Simulation summary

NbP [I41md, #109] by GGA-PBEsol → volume 15.7 Å³ per atom
V2O2Se [I41md, #109], at a pressure of 4.5 GPa by GGA-PBEsol (remark: doubtful) → volume 12.6 Å³ per atom
NbRh6Ge6 [P6/mmm] by MACE-MPA-0 (machine-learned potential) → volume 15.6 Å³ per atom
alpha-quartz SiO2, (0001) biaxial strain, ε = -1.2% by non-SCC DFTB (tight binding) → volume 12.0 Å³ per atom [experiment: unstrained SiO2 (P3221): volume 12.56 Å³/atom (diffraction)]
Sn2TiSiO8 [Cmm2, #35] by rigid-ion Morse (force field) → volume 10.6 Å³ per atom
CaSO4 [F-43m, #216], at a pressure of 3 GPa by PET-OMat-S (machine-learned potential) → volume 24.4 Å³ per atom [experiment: CaSO4 (Cmcm) at ambient pressure: volume 12.71 Å³/atom (diffraction)]
MgGa2GeN4 [I-4, #82], (001) biaxial strain, ε = -0.75% by GGA-PBEsol → volume 11.5 Å³ per atom
Ge3Si2C [Imm2, #44], under uniaxial strain of +1.5% in the [001] direction by GFN1-xTB (tight binding) → volume 19.2 Å³ per atom